Simulation summary

With DFT-r2SCAN, we obtain for HoTaO4 (No. 13) a root mean square displacement (RMSD) of Ho along the crystallographic a axis at 298 K of 0.060 Å, a square root of the b-axis mean-square displacement of Ho at 298 K of 0.063 Å, a root-mean-square displacement of holmium along the c axis at 298 K of 0.061 Å, a root mean square displacement (RMSD) of Ta along the crystallographic a axis at 298 K of 0.055 Å, a square root of the b-axis mean-square displacement of Ta at 298 K of 0.058 Å and a root-mean-square displacement of tantalum along the c axis at 298 K of 0.052 Å.
Calculations on Ba2FeScO5 (No. 11) (at 600 K) with r2SCAN+U yield an a-axis phonon thermal conductivity κph of 1.5 W/m-K, a lattice thermal conductivity along [010] of 2.0 W/m-K and a lattice thermal conductivity κl in the c direction of 1.6 W/m-K.
Calculations on YMg2ZrAu4 (No. 123) with DFT-r2SCAN yield a ħΩ_p of 5.6 eV, a vF,rms of 0.67 ×10⁶ m/s, a logarithmic average phonon frequency ω_log of 6.4 meV, an α²F(ω)/ω-weighted RMS phonon energy of 10 meV, a product λ⟨ω²⟩ of electron-phonon coupling strength and mean-square phonon energy of 74 meV² and a phonon energy ħω where cumulative λ(ω) reaches λ/2 of 5.7 meV.
Calculations on electron transport in TiCoP (No. 62) with r2SCAN + spin-orbit coupling (remark: The undoped crystal's own electrons and holes change the coefficient by 10 μV/K or more up to 10²⁰ per cm³ at 300 K, up to 10²¹ at 600 K and up to 10²¹ at 900 K, and the second set's often at heavier doping and lower temperature too. Those values, of which some even have their sign reversed, hang on the overlap, and on giving electrons and holes the same relaxation time. r2SCAN can close a real gap. HSE06 gives these bands no gap) yield an absolute Seebeck coefficient S(T = 300 K) at doping level N = 1e+18 cm⁻³ of 4 uV/K, an absolute Seebeck coefficient S(T = 300 K) at doping level N = 1e+19 cm⁻³ of 3 uV/K, an absolute Seebeck coefficient S(T = 300 K) at doping level N = 1e+20 cm⁻³ of -5 uV/K and an absolute Seebeck coefficient S(T = 300 K) at doping level N = 1e+21 cm⁻³ of -35 uV/K.
Calculations on NaAuF4 (No. 140) with DFT-r2SCAN yield a root-mean-square displacement of sodium along the c axis at 298 K of 0.129 Å, a Na RMS displacement ⊥ c at 298 K of 0.133 Å, a root-mean-square displacement of gold along the c axis at 298 K of 0.100 Å, an Au RMS displacement ⊥ c at 298 K of 0.096 Å, a root-mean-square displacement of fluorine along the c axis at 298 K of 0.127 Å and a F RMS displacement ⊥ c at 298 K of 0.132 Å.
Calculations on CuMgInTe3 (No. 8) (at 300 K) with r2SCAN+rVV10 yield a lattice thermal conductivity κL of 6.2 W/m-K, a lattice thermal conductivity without isotope scattering of 6.3 W/m-K, a κ_lat (grain size 100 nm) of 3.0 W/m-K, a lattice thermal diffusivity of 4.8 mm²/s, a ρc_v of 1.28 MJ/(m³ K) and a heat-capacity-weighted mean anharmonic linewidth relative to frequency (%) of 1.4.
Calculations on Y2Zr2O5Se2 (No. 139) with DFT-r2SCAN yield a frequency of the highest polar LO mode of 940 cm⁻¹.
Calculations on Nb2Co2GaSb (No. 122) (at 600 K) with DFT-r2SCAN yield an a-axis phonon thermal conductivity κph of 9.3 W/m-K, a lattice thermal conductivity along [010] of 9.3 W/m-K and a lattice thermal conductivity κl in the c direction of 8.6 W/m-K.
With DFT-r2SCAN, we obtain for Ac2(CN2)S2 (No. 12) (at 600 K) an ω at 50% κph accumulation of 46 cm⁻¹ and an ω at 90% κph accumulation of 98 cm⁻¹.
With HSE06 + spin-orbit coupling, we obtain for holes in the valence band of GeSiSe3 (No. 12) an absolute Seebeck coefficient S(T = 300 K) at doping level N = 1e+18 cm⁻³ of 563 uV/K, an absolute Seebeck coefficient S(T = 300 K) at doping level N = 1e+19 cm⁻³ of 365 uV/K, an absolute Seebeck coefficient S(T = 300 K) at doping level N = 1e+20 cm⁻³ of 175 uV/K and an absolute Seebeck coefficient S(T = 300 K) at doping level N = 1e+21 cm⁻³ of 21 uV/K.
With DFT-r2SCAN, we obtain for Ru3Al2B2 (Cmmm) a slope of ω(P) for the highest-energy phonon of 4.3 cm-1/GPa, a γi of the highest-frequency mode of 1.34, a minimum mode Grüneisen parameter γ_min (ω ≥ 50 cm-1) of 1.34 and a B0 of 251 GPa.
With DFT-r2SCAN, we obtain for Ca4Bi6O13 (No. 38) an elastic stiffness C11 of 137 GPa, an elastic stiffness C12 of 36.2 GPa, an elastic stiffness C13 of 51.0 GPa, an elastic stiffness C22 of 88.5 GPa, an elastic stiffness C23 of 33.1 GPa and an elastic stiffness C33 of 132 GPa.
Calculations on Sr(OH)Cl (No. 186) with DFT-r2SCAN (remark: without LO-TO splitting) yield a highest phonon wavenumber at q = 0 (without LO–TO splitting) of 3769 cm⁻¹.
Calculations on holes in the valence band of Ga2SiS (No. 122) with HSE06 + spin-orbit coupling yield an absolute Seebeck coefficient S(T = 600 K) at doping level N = 1e+18 cm⁻³ of 729 uV/K, an absolute Seebeck coefficient S(T = 600 K) at doping level N = 1e+19 cm⁻³ of 531 uV/K, an absolute Seebeck coefficient S(T = 600 K) at doping level N = 1e+20 cm⁻³ of 333 uV/K and an absolute Seebeck coefficient S(T = 600 K) at doping level N = 1e+21 cm⁻³ of 145 uV/K.
Calculations on Ce3AgGeS7 (P63) (at 600 K) with DFT-r2SCAN yield a κL along a in a single 100 nm grain of 0.67 W/m-K, a single-grain lattice thermal conductivity κl (b axis, 100 nm grain) of 0.67 W/m-K and a lattice contribution to the thermal conductivity along c within one grain of size 100 nm of 1.2 W/m-K.
In the lab, SrPtAs (P63/mmc) shows a superconducting temperature of 2.4 K (by magnetisation, on a polycrystal). With DFT-r2SCAN, we obtain for SrPtAs (P63/mmc) an EPC constant λ of 0.80, a partial λ of the lowest three phonon branches relative to λ_tot of 25 %, a Tc of 4.1 K, an anisotropic Tc of 4.5 K, a superconducting transition temperature from the McMillan formula of 4.3 K and a Tc (Allen-Dynes) of 4.4 K.
With DFT-r2SCAN, we obtain for B2 ScIr (No. 221) a critical temperature for superconductivity with Coulomb parameter μ* = 0.10 of 0.00 K and a critical temperature for superconductivity with Coulomb parameter μ* = 0.16 of 0.00 K.
With r2SCAN + spin-orbit coupling, we obtain for CsAg3Se2 (No. 12) (remark: The undoped crystal's own electrons and holes change the coefficient by 10 μV/K or more up to 10¹⁸ per cm³ at 600 K and up to 10¹⁹ at 900 K, and the second set's often at heavier doping and lower temperature too. Those values, of which some even have their sign reversed, hang on the gap, and on giving electrons and holes the same relaxation time. r2SCAN usually makes a gap too narrow. HSE06 gives these bands a gap of 0.94 eV) an intrinsic σ/τ at room temperature of 0.00014 ×10¹⁸ per Ω m s, an intrinsic σ/τ at 600 K of 0.042 ×10¹⁸ per Ω m s and an intrinsic σ/τ at 900 K of 0.35 ×10¹⁸ per Ω m s.
Calculations on LaAg2O4 (No. 15) with DFT-r2SCAN yield a phonon free energy Fph(50 K) of 53 meV atom⁻¹, a phonon free energy Fph(100 K) of 50 meV atom⁻¹, a phonon free energy Fph(200 K) of 38 meV atom⁻¹, a phonon free energy Fph(298 K) of 17 meV atom⁻¹, a phonon free energy Fph(600 K) of -85 meV atom⁻¹ and a phonon free energy Fph(1000 K) of -278 meV atom⁻¹.
With r2SCAN + spin-orbit coupling, we obtain for holes in the valence band of Na2Sb2(C2O4)F6 (No. 15) a largest ratio of power factor to scattering time at room temperature of 7.1 ×10¹⁰ W/(m K² s), a largest ratio of power factor to scattering time at 600 K of 15 ×10¹⁰ W/(m K² s) and a largest ratio of power factor to scattering time at 900 K of 21 ×10¹⁰ W/(m K² s).
Calculations on Li4Be3(PO4)3Cl sodalite with DFT-r2SCAN yield a static εr of 5.0.
With r2SCAN+rVV10, we obtain for Mg2Al2S5 (P-3m1) (at 300 K) a κL along a in a single 100 nm grain of 10 W/m-K, a single-grain lattice thermal conductivity κl (b axis, 100 nm grain) of 10 W/m-K and a lattice contribution to the thermal conductivity along c within one grain of size 100 nm of 0.72 W/m-K.
Calculations on BaSr2As2 (P-3m1) with r2SCAN+rVV10 yield a root-mean-square displacement of barium along the c axis at 298 K of 0.119 Å, a Ba RMS displacement ⊥ c at 298 K of 0.130 Å, a root-mean-square displacement of strontium along the c axis at 298 K of 0.139 Å, a Sr RMS displacement ⊥ c at 298 K of 0.113 Å, a root-mean-square displacement of arsenic along the c axis at 298 K of 0.129 Å and an As RMS displacement ⊥ c at 298 K of 0.111 Å.
Calculations on InAlN2 (No. 26) with DFT-r2SCAN yield a wavenumber of the most intense infrared band of 541 cm⁻¹, an intensity of the strongest infrared line of 795 km/mol, an IR intensity summed over all modes of 4013 km/mol and a frequency of the highest polar LO mode of 804 cm⁻¹.